DFT results

Task: estimate the GGA-PBEsol result for Gd3Fe3AlGa2 (Amm2, no. 38) (remark: doubtful).
Answer: V/N 17 Å^3/atom

Task: estimate the BEEF-vdW result for OsCl4 (Cmmm, no. 65) (+2% (001) biaxial strain).
Answer: V/N 28 Å^3/atom

Task: estimate the vdW-DF2 result for Ag4InSn2Sb (I4/mmm, no. 139).
Answer: V/N 28 Å^3/atom

Q: What does MACE-MPA-0 (machine-learned potential) give for CNAS (Ca3Al3Si2NbO14)?
A: The V/N is 12 Å^3/atom.

Task: estimate the SevenNet-l3i5 (machine-learned potential) result for CaLa2CoBi (Imma).
Answer: V/N 31 Å^3/atom

Q: What does r²SCAN give for YIn2AlSb4 (I4/mmm, no. 139)?
A: The V/N is 28 Å^3/atom.

Task: estimate the r²SCAN result for KAlSe2 (I4/mcm) (+1.2% biaxial strain in the (001) plane).
Answer: V/N 27 Å^3/atom

Task: estimate the rev-vdW-DF2 result for PbZnSSe (R3m, no. 160).
Answer: V/N 28 Å^3/atom

Q: What does r2SCAN+rVV10 give for Ge3Se2S (Amm2, no. 38) (+1.6% (001) biaxial strain)?
A: The V/N is 24 Å^3/atom.

Experiment gives C18H10Cl2 (P-1) at ambient pressure a volume of 10.80 Å³/atom (293 K, diffraction).
Q: What does r2SCAN+D3(BJ)-ATM give for C18H10Cl2 (P-1) (at 1 GPa)?
A: The V/N is 10 Å^3/atom.

In the lab, In (I4/mmm) shows a volume of 26.02 Å³/atom (diffraction).
Q: What does r2SCAN+D3(BJ) give for hcp In?
A: The V/N is 26 Å^3/atom.

Q: What does PET-MAD-S 1.6 (machine-learned potential) give for Ag2SnBiTe4 (P2/m, no. 10)?
A: The V/N is 29 Å^3/atom.

Task: estimate the SevenNet-0 (machine-learned potential) result for BaLaN (P4/nmm, no. 129) (remark: doubtful: it relaxed to a cell whose proportions differ from the given one's by over 8%).
Answer: V/N 34 Å^3/atom

Q: What does HSE06+D3 give for Al2TeSe4 (C2/m, no. 12)?
A: The V/N is 27 Å^3/atom.

Q: What does GGA-PBEsol give for InCdSb (R3m, no. 160)?
A: The V/N is 27 Å^3/atom.

Q: What does r²SCAN give for Co6In5Al (Cmmm, no. 65)?
A: The V/N is 14 Å^3/atom.

Q: What does GGA-PBEsol give for Ti6NbAl5 (Cmmm)?
A: The V/N is 16 Å^3/atom.

Experimentally, LuNiO3 (P21/c) has a volume of 10.31 Å³/atom (diffraction).
Q: What does r²SCAN give for orthorhombic LuNiO3?
A: The V/N is 10 Å^3/atom.

Task: estimate the r2SCAN+D3(BJ) result for Zr3AlN (Cmcm, no. 63) (uniaxially strained by +3% along [001]).
Answer: V/N 18 Å^3/atom

Q: What does HSE06 give for CaMg2S3 (C2/m, no. 12)?
A: The V/N is 19 Å^3/atom.

Q: What does r²SCAN give for Ru3GaGe2 (P-6m2)?
A: The V/N is 17 Å^3/atom.

Task: estimate the r²SCAN result for Mg2Pd2Ga3 (C2/m, no. 12).
Answer: V/N 17 Å^3/atom

Q: What does r²SCAN give for SrAu4Sn (F-43m, no. 216)?
A: The V/N is 22 Å^3/atom.

Experimentally, SnSe2 (P-3m1) has a volume of 25.74 Å³/atom (diffraction).
Task: estimate the HSE06+D3 result for SnSe2 (P21/c).
Answer: V/N 33 Å^3/atom